Simulation summary

compound  symmetry  case  experimental value  method  remark  result
ScV2N2Cl  P-6m2  -  -  DFT (LDA)  -  density of electronic states g(E) within roughly 0.2 eV on either side of the Fermi level 0.669 states/eV per atom
SnZrMoSe$_{6}$  P3m1  -  -  rev-vdW-DF2  -  density of electronic states g(E) within roughly 0.2 eV on either side of the Fermi level 0.272 states/eV per atom
Ta4Ru2N3  C2/m  +0.75% biaxial strain in the (001) plane  -  DFT-PBEsol  -  density of electronic states g(E) within roughly 0.2 eV on either side of the Fermi level 0.581 states/eV per atom; total energy per atom referenced to zero strain 1.589 meV per atom; direction-averaged in-plane stress σ$_{ip}$ (positive for tension) 3.010 GPa
ReSTe  R3m  -1% biaxial strain in the (0001) plane  -  PBE+D3(BJ)  -  density of electronic states g(E) within roughly 0.2 eV on either side of the Fermi level 0.745 states/eV per atom; mean magnitude of the group velocity on the Fermi surface 3.223 10⁵ m/s; total energy per atom referenced to zero strain 1.889 meV per atom; direction-averaged in-plane stress σ$_{ip}$ (positive for tension) -1.389 GPa
PtMoSe4  P2/m  -  -  rev-vdW-DF2  -  density of electronic states g(E) within roughly 0.2 eV on either side of the Fermi level 0.615 states/eV per atom
TiReS$_{3}$Se  P3m1  -  -  PBE+D3(BJ)  -  density of electronic states g(E) within roughly 0.2 eV on either side of the Fermi level 0.656 states/eV per atom; spin polarisation near the Fermi level 46.49 %; maximum local spin moment 0.375 μ_B
Ge$_{3}$Sn$_{2}$C$_{3}$  P3m1  pressurized to 2 GPa  -  DFT (LDA)  -  density of electronic states g(E) within roughly 0.2 eV on either side of the Fermi level 0.310 states/eV per atom
Mg2CdPI2Cl  P4/mmm  +2% uniaxial strain along [001], other dimensions held  -  DFT-PBE  -  density of electronic states g(E) within roughly 0.2 eV on either side of the Fermi level 0.101 states/eV per atom; total energy per atom referenced to zero strain 2.047 meV per atom; σ$_{uniaxial}$ (tensile > 0) 1.322 GPa
MnPtAgSn  F$\bar{4}$3m  -  -  DFT (LDA)  -  density of electronic states g(E) within roughly 0.2 eV on either side of the Fermi level 0.361 states/eV per atom; mean magnitude of the group velocity on the Fermi surface 6.259 10⁵ m/s; spin polarisation near the Fermi level -1.71 %; maximum local spin moment 3.556 μ_B
TiSnS$_{4}$  -  free-standing 2D crystal  -  PW91  -  density of electronic states g(E) within roughly 0.2 eV on either side of the Fermi level 0.129 states/eV per atom
H$_{2}$CoO$_{2}$  P$\bar{3}$m1  (0001) biaxial strain, ε = +0.8%  -  optB88-vdW  doubtful: the average over energy may be far from the value at the Fermi level itself, and can even change the other way  density of electronic states g(E) within roughly 0.2 eV on either side of the Fermi level 1.017 states/eV per atom
Fe$_{2}$Co$_{5}$Ni  P4/mmm  -  -  DFT-PBE  -  density of electronic states g(E) within roughly 0.2 eV on either side of the Fermi level 1.089 states/eV per atom; spin polarisation near the Fermi level -61.19 %; maximum local spin moment 2.370 μ_B
AlGaNAs  P3m1  -  -  DFT-r2SCAN  -  density of electronic states g(E) within roughly 0.2 eV on either side of the Fermi level 0.114 states/eV per atom
NaYBi$_{6}$  P4/mmm  (001) biaxial strain, ε = -1%  -  revPBE  doubtful: it relaxed to a cell whose proportions differ from the given one's by over 8%  density of electronic states g(E) within roughly 0.2 eV on either side of the Fermi level 0.500 states/eV per atom; total energy per atom referenced to zero strain 0.650 meV per atom; direction-averaged in-plane stress σ$_{ip}$ (positive for tension) -0.165 GPa
WReS$_{3}$Se  P3m1  -  -  PBE+D3(BJ)  -  density of electronic states g(E) within roughly 0.2 eV on either side of the Fermi level 0.480 states/eV per atom; spin polarisation near the Fermi level 15.86 %; maximum local spin moment 0.415 μ_B
Mn2PtPdNi4  Pmmm  -  -  DFT-PBEsol  -  density of electronic states g(E) within roughly 0.2 eV on either side of the Fermi level 1.020 states/eV per atom; spin polarisation near the Fermi level 10.08 %; maximum local spin moment 3.304 μ_B
CoAg  P$\bar{6}$m2  -  -  PW91  -  density of electronic states g(E) within roughly 0.2 eV on either side of the Fermi level 0.981 states/eV per atom; mean magnitude of the group velocity on the Fermi surface 3.427 10⁵ m/s; spin polarisation near the Fermi level -69.51 %; maximum local spin moment 1.832 μ_B
cubic perovskite calcium ferrate(IV)  -  -  CaFeO3 (Pnma): ordered moment = 3.5 μB (for Fe, the larger of two Fe moments, in a spiral model, at 15 K, by neutron diffraction, on a powder)  DFT-r2SCAN  -  density of electronic states g(E) within roughly 0.2 eV on either side of the Fermi level 0.178 states/eV per atom; spin polarisation near the Fermi level -11.65 %; maximum local spin moment 3.161 μ_B
ordered Sn$_{2.5}$Ge$_{0.5}$C$_{2}$  P3m1  -  -  rVV10  doubtful  density of electronic states g(E) within roughly 0.2 eV on either side of the Fermi level 0.247 states/eV per atom
Fe2CoNi  P-6m2  -  -  DFT-PBEsol  -  density of electronic states g(E) within roughly 0.2 eV on either side of the Fermi level 1.438 states/eV per atom; mean magnitude of the group velocity on the Fermi surface 2.178 10⁵ m/s; spin polarisation near the Fermi level -6.05 %; maximum local spin moment 2.039 μ_B
ordered Nb$_{0.5}$Ta$_{0.5}$W  P2/m  -  -  revPBE+SOC  -  density of electronic states g(E) within roughly 0.2 eV on either side of the Fermi level 0.679 states/eV per atom; mean magnitude of the group velocity on the Fermi surface 5.657 10⁵ m/s
Fe3Si  Pm-3m  on the lattice of Fe3Ge  unstrained Fe3Si (DO3, Fm-3m): ordered moment = 2.23 μB (for Fe, D site, 8 nearest Fe neighbours, neutron diffraction)  DFT-PBE  -  density of electronic states g(E) within roughly 0.2 eV on either side of the Fermi level 0.756 states/eV per atom; mean magnitude of the group velocity on the Fermi surface 2.507 10⁵ m/s; spin polarisation near the Fermi level -58.44 %; maximum local spin moment 2.177 μ_B
ScAuGa  P6$_{3}$mc  +1.6% biaxial strain parallel to (0001), zero out-of-plane strain  -  DFT-PBEsol  -  density of electronic states g(E) within roughly 0.2 eV on either side of the Fermi level 0.716 states/eV per atom
VSnSe$_{4}$  P$\bar{3}$m1  (0001) biaxial strain, ε = +2.25%  -  r2SCAN+rVV10  -  density of electronic states g(E) within roughly 0.2 eV on either side of the Fermi level 0.507 states/eV per atom; spin polarisation near the Fermi level 73.37 %; maximum local spin moment 1.646 μ_B
rock-salt YSe  Fm-3m  at 3 GPa  -  DFT-r2SCAN  -  density of electronic states g(E) within roughly 0.2 eV on either side of the Fermi level 0.474 states/eV per atom; mean magnitude of the group velocity on the Fermi surface 8.876 10⁵ m/s
La$_{2}$AuCoSb$_{4}$  P$\bar{4}$m2  +1.5% biaxial strain parallel to (001), zero out-of-plane strain  -  DFT (LDA)  -  density of electronic states g(E) within roughly 0.2 eV on either side of the Fermi level 0.768 states/eV per atom; spin polarisation near the Fermi level -41.81 %; maximum local spin moment 1.238 μ_B; direction-averaged in-plane stress σ$_{ip}$ (positive for tension) 2.538 GPa
MnFeNi$_{6}$  P4/mmm  (001) biaxial strain, ε = -3.6%  -  DFT-PBE  -  density of electronic states g(E) within roughly 0.2 eV on either side of the Fermi level 0.684 states/eV per atom; spin polarisation near the Fermi level -40.67 %; maximum local spin moment 3.337 μ_B
rock-salt carborundum  Fm$\bar{3}$m  (001) biaxial strain, ε = +1%  -  DFT-r2SCAN  -  density of electronic states g(E) within roughly 0.2 eV on either side of the Fermi level 0.136 states/eV per atom
WC-type molybdenum mononitride  -  -  -  DFT-PBE  -  density of electronic states g(E) within roughly 0.2 eV on either side of the Fermi level 0.556 states/eV per atom; mean magnitude of the group velocity on the Fermi surface 6.169 10⁵ m/s
B2 YZn  -  -  -  DFT-PBE  -  density of electronic states g(E) within roughly 0.2 eV on either side of the Fermi level 1.135 states/eV per atom; mean magnitude of the group velocity on the Fermi surface 3.038 10⁵ m/s
GeC  P63/mmc  -  -  GFN1-xTB (tight binding)  -  density of electronic states g(E) within roughly 0.2 eV on either side of the Fermi level 0.304 states/eV per atom; mean magnitude of the group velocity on the Fermi surface 4.863 10⁵ m/s
Ba2VRuO6  P4/mmm  +2.4% shear strain between [100] and [001]  -  DFT-r2SCAN  -  density of electronic states g(E) within roughly 0.2 eV on either side of the Fermi level 0.242 states/eV per atom; maximum local spin moment 1.069 μ_B